Calculated properties

PbSr3Se4 [P4/mmm], +1% isotropic strain within the (001) plane
functional: DFT (LDA)
calculated lowest direct bandgap: 1.225 eV

Ga2SbSe4 [I4/m]
functional: DFT-HSE06
electronic density of states near the Fermi level (within about 0.4 eV): 0.370 states/eV per atom

KRb3Ag4Se4 [I4mm]
functional: DFT-HSE06
highest Γ-point phonon frequency of the simulation cell: 137.5 cm⁻¹
energy of mixing ΔE_mix (reference states: KAgSe and RbAgSe, both in space group P4/nmm): 1.899 meV/atom

Ba2Sb [I4/mmm]
functional: PET-MAD-S 1.6 (machine-learned potential)
mean atomic volume: 42.8 A^3/atom

AgCN [P6mm]
functional: HSE06+D3
remark: without LO-TO splitting
top zone-centre optical mode: 2346 cm⁻¹
lab value: AgCN (R3m): highest zone-centre phonon 2164 cm⁻¹ (powder, infrared spectroscopy)

RhZrTi2 [P4/mmm]
functional: PET-OMat-S (machine-learned potential)
remark: without LO-TO splitting
top zone-centre optical mode: 241 cm⁻¹

BiTl2Ag3O6 [C2/m], +1.6% isotropic strain within the (100) plane
functional: DFT-r2SCAN
softest optical mode frequency at q = 0 (negative if unstable): 11.24 cm⁻¹

Sc2Se [P63mc], on the lattice of Sc2S
functional: DFT-HSE06
softest optical mode frequency at q = 0 (negative if unstable): 66.07 cm⁻¹

RuNbTa2N4 [Pmm2]
functional: DFT-r2SCAN
ρ: 11.88 g/cc
mean nearest-neighbor separation: 2.129 Å
unit-cell edge length a: 2.952 Å
lattice parameter b: 5.723 Å
c-axis length: 5.065 Å
⟨d⟩ from the Ru site to its 6 NNs: 2.296 Å

NaAu2Cl3 [I4/mmm]
functional: HSEsol
mean atomic volume: 24.4 A^3/atom

Sn3HgPb2Se6 [C2/m], -3% uniaxial strain parallel to [010]
functional: DFT-r2SCAN
softest optical mode frequency at q = 0 (negative if unstable): -48.26 cm⁻¹

SnNi2La2 [Immm]
functional: BEEF-vdW
formation energy per atom: -0.57 eV/atom